First-principles data

AlN / SevenNet-0+D3(BJ) (machine-learned potential) / average volume per atom: 10.4 A^3/atom; vs expt.: volume = 10.43 Å³/atom (diffraction)
Cd2TiSnO6 (space group R3, No. 146) / DFT (LDA) / average volume per atom: 12.1 A^3/atom
Fe4Ni (space group I4/m) / EAM (force field) / average volume per atom: 11.7 A^3/atom
LiAsSe2 (space group C2/m, No. 12) / DFT-PBEsol / average volume per atom: 20.5 A^3/atom; vs expt.: LiAsSe2 (Cc): volume = 21.74 Å³/atom (100 K, diffraction)
YFe2Si2 (space group I4/mmm, No. 139) / SevenNet-l3i5 (machine-learned potential) / average volume per atom: 15.0 A^3/atom
InAlPAs (space group Pm) / DFT-PBEsol / average volume per atom: 24.1 A^3/atom
In3Ga2AlAs6 (space group P3m1, No. 156) / DFT-PBEsol / average volume per atom: 25.4 A^3/atom
Co2Si-type Ni2Ge / DFT-PBE / average volume per atom: 12.0 A^3/atom
ordered Mg0.5Zn0.5Se (space group R3m, No. 160) / RPBE / average volume per atom: 27.0 A^3/atom
Th4O4Se3S (space group I4mm) / DFT-r2SCAN / average volume per atom: 18.9 A^3/atom
hexagonal close-packed Zn / MACE-MPA-0 (machine-learned potential) / average volume per atom: 15.2 A^3/atom; vs expt.: volume = 15.21 Å³/atom (diffraction)
C54 TiSi2 (space group Fddd) / PET-OMat-S (machine-learned potential) / average volume per atom: 14.1 A^3/atom; vs expt.: volume = 14.14 Å³/atom (diffraction)
CoPt2Ni (space group Pmmm, No. 47) / MACE-MPA-0 (machine-learned potential) / average volume per atom: 13.5 A^3/atom
Ni3Al4 (space group C2/m) / DFT-PBEsol / average volume per atom: 14.0 A^3/atom
Cu5PdP2As2 (space group Fmm2, No. 42) / PET-OMAD-S (machine-learned potential) / average volume per atom: 16.1 A^3/atom
RbC8 (space group P6/mmm) / PET-MAD-S 1.6 (machine-learned potential) / average volume per atom: 13.4 A^3/atom
Cu4Zn2HfTiSe8 (space group C2) / DFT-PBE / average volume per atom: 23.3 A^3/atom
BaSrTiPbO6 (space group Cm, No. 8) / DFT-PBEsol / average volume per atom: 13.6 A^3/atom
SnSSe (space group C2/m, No. 12) / PBE+D3(BJ) / average volume per atom: 24.1 A^3/atom
B2 RuTi (space group Pm-3m) / DFT-PBE / average volume per atom: 14.6 A^3/atom; vs expt.: volume = 14.42 Å³/atom (diffraction)
Al3Ag (space group Pm-3m, No. 221) / EAM (force field) / average volume per atom: 16.7 A^3/atom
Nb5VN6 (space group P-6, No. 174) / DFT (LDA) / average volume per atom: 10.7 A^3/atom
As2O3 (space group P21/c, No. 14) / PBE+D3(BJ) / average volume per atom: 16.3 A^3/atom; vs expt.: As2O3 (Fd-3m): volume = 16.98 Å³/atom (diffraction)
Zn2InAl3O8 (space group Cm) / DFT-PBE / average volume per atom: 10.8 A^3/atom